PBE gives tetragonal magnesium orthotitanate (-4.5% biaxial strain in the (001) plane, other dimensions held) a theoretical smallest direct gap of 3.648 eV.
PBE+U predicts that Sc3SiVO9 (P63) has a lattice constant a of 8.738 Å and a lattice constant c of 4.739 Å.
rVV10 predicts that GeBi2Te4 (R-3m) (-1% biaxial strain in the (0001) plane) has a lowest optical phonon at the zone centre (negative if imaginary) of 28.22 cm⁻¹.
PBE gives Ta3Al5 (P4/mmm) (remark: doubtful) a density of states within about 0.2 eV of the Fermi level of 0.404 states/eV per atom.
PW91 gives Ti3Ru5 (Im-3m) a density of states within about 0.2 eV of the Fermi level of 0.919 states/eV per atom, a spin polarisation near the Fermi level of -17.46 % and a largest spin moment on one atom of 0.875 μB.
PBE predicts that BeLiAs (P4/nmm) (on the lattice of LiCoAs) has a theoretical smallest direct gap of 1.297 eV.
rVV10 predicts that t-tellurium (-2.25% biaxial strain in the (0001) plane) has an energy relative to the unstrained cell of 4.278 meV/atom and a mean in-plane stress, positive in tension of -0.913 GPa.
PBEsol predicts that Sn2Cs2BrCl5 (I4/mmm) has a hole mass (harmonic mean over directions) of 0.053 m_e.
PET-OMat-S+D3(BJ) (machine-learned potential) predicts that Zn2SeTe (P3m1) has a formation energy of -0.49 eV per atom.
SevenNet-l3i5 (machine-learned potential) gives Ca3PBi (Pmm2) a volume of 35.0 Å³ per atom.
PBEsol predicts that rock-salt AgBr (Fm-3m) (at 1.5 GPa) has a volume of 22.4 Å³ per atom. In the lab, AgBr (Fm-3m) at ambient pressure shows a volume of 24.07 Å³/atom (diffraction).
PBE+U gives Cr6K2O13 (C2/m) a volume of 12.6 Å³ per atom.
PBE predicts that Al5CuMoW (P4/mmm) (-3% biaxial strain in the (110) plane) has an energy relative to the unstrained cell of 34.36 meV/atom and a mean in-plane stress, positive in tension of -13.09 GPa.
r²SCAN predicts that GaAlAg2Se4 (Aem2) (remark: doubtful: it includes the strain energy of another functional's geometry) has a formation energy of -0.58 eV per atom.
r²SCAN predicts that CdCsI2Br (Pmmm) (+2.4% uniaxial strain along [010], other dimensions held) has a theoretical band gap of 1.89 eV.
LDA gives Co2FeCrN4 (Cm) (-1.5% biaxial strain in the (001) plane, other dimensions held) a density of states within about 0.2 eV of the Fermi level of 0.697 states/eV per atom.
PET-OMat-S (machine-learned potential) predicts that Cd4Mg4Te7Se (P3m1) has a formation energy of -0.69 eV per atom.
PBEsol predicts that Ga3InO6 (Cm) (+1% biaxial strain in the (010) plane) has an electron effective mass of 0.21 electron masses.
rVV10 gives MgO (Pm-3n) a formation energy of -2.76 eV per atom. In experiments on MgO (Fm-3m), the formation enthalpy is -601.6 kJ/mol (298 K, microcrystal).
LDA predicts that Mn4SeTe3 (Pmm2) (+5.4% shear strain between [100] and [001]) has a largest spin moment on one atom of 3.379 μB.
PET-OMAD-S (machine-learned potential) gives Zn2MgO3 (Cm) (-1.5% biaxial strain in the (001) plane) a volume of 11.7 Å³ per atom.
PBE gives Zn2CdMgTe4 (Pm) (-0.75% biaxial strain in the (001) plane) a longest distance from Zn to its first shell of neighbours of 2.693 Å and a strain normal to the (001) plane of 0.599 %.
PBEsol gives BiAl3O6 (Cm) a formation energy of -2.41 eV per atom.
PBE predicts that Al2ZnNi (P21/m) (+2% biaxial strain in the (010) plane) has a longest distance from Ni to its first shell of neighbours of 2.892 Å and a strain normal to the (010) plane of -1.990 %.